Computed values

At the PBEsol level, stishovite (SiO2) [P4_2/mnm] shows a theoretical smallest direct gap of 5.318 eV. As measured, it has an optical gap of 8.75 eV (single crystal, 290 K, optical absorption threshold).
According to HSE06@PBE, InGa2AlAs4 [Pm] (+0.8% uniaxial strain along [010]) has a theoretical smallest direct gap of 1.256 eV.
According to PBE, Ba2LaTaO6 [R-3] has a theoretical smallest direct gap of 3.874 eV.
At the LDA level, GaAlN2 [P3m1] (keeping the InAlN2 lattice) shows a theoretical smallest direct gap of 1.670 eV.